DFT results

| Compound | Symmetry | Case | measured | Functional | Calculated direct gap Eg,dir [eV] |
|---|---|---|---|---|---|
| Li7Ag2N3 | R-3m | +3.6% shear strain between [1-100] and [0001] | - | PBE0@PBE | 2.896 |
| Y2TaNbO8 | C222 | uniaxially strained by +2.4% along [001] | - | PBE0@PBE | 4.637 |
| Sc4AlGaN6 | P4/nmm | +0.75% (100) biaxial strain | - | PBEsol | 0.183 |
| Li2HfMoO6 | R-3 | - | - | PBEsol0 | 4.465 |
| InGaZnO4 | R3m | - | InGaZnO4 (R-3m): band gap 3.5 eV (single crystal) | HSE06 | 2.788 |
| h-BN | P63/mmc | -0.5% biaxial strain in the (0001) plane | BN (hexagonal (layered), P63/mmc): smallest direct gap 6.42 eV (film, 300 K, photocurrent excitation spectroscopy) | r2SCAN+rVV10 | 4.189 |
| Cu4AlGa3O8 | P-3m1 | - | - | LDA | 1.963 |
| rhombohedral perovskite lanthanum aluminate | - | uniaxially strained by +0.8% along [1-100] | unstrained LaAlO3 (perovskite, R-3c): band gap 5.6 eV | LDA | 3.621 |
| InGa2PAs2 | Imm2 | -1% biaxial strain in the (001) plane | - | PBEsol | 0.313 |
| quartz-type gallium phosphate | - | - | band gap 7.1 eV | LDA | 4.244 |
| 8H-silicon carbide | - | +1% (0001) biaxial strain | unstrained SiC (cubic, F-43m): smallest direct gap 6.0 eV (300 K) | HSE06@PBE | 3.903 |
| zircon-type scandium phosphate | - | - | - | rSCAN | 5.455 |
| NaSrIn3P4 | P-43m | - | - | HSE06@PBE | 0.949 |
| Cu2ScGaO4 | P-3m1 | - | - | PBE0 | 4.445 |
| lithium lanthanum tungstate | I-4 | - | - | HSE06@PBE | 5.965 |
| Sn2SSe | - | 2D slab | - | HSE06 | 1.470 |
| Cd2ZnBr6 | P-3m1 | lattice fixed to that of Cd2ZnCl6 | - | HSE06@PBE | 4.033 |
| lonsdaleite (carbon) | - | - | C (Fd-3m): smallest direct gap 7.3 eV (ultraviolet reflectance with Kramers-Kronig analysis) | B3LYP | 6.909 |
| tin dioxide | P6_222 | - | SnO2 (P42/mnm): band gap 3.5 eV (approximate) | PBE | 1.854 |
| MgLaLuO4 | I4mm | - | - | HSE06@PBE | 4.865 |
| Sc2GaAlO6 | Cm | - | - | HSE06 | 4.663 |
| Ba3ZrTi2O9 | P4/mmm | shear strain of +1.5% between the [100] and [001] directions | - | HSE06 | 3.355 |
| zinc-blende InP | F-43m | - | band gap 1.42 eV (zincblende, direct) | PBEsol0 | 1.943 |
| SnSSe | P6_3mc | - | - | PBE+D3 | 0.945 |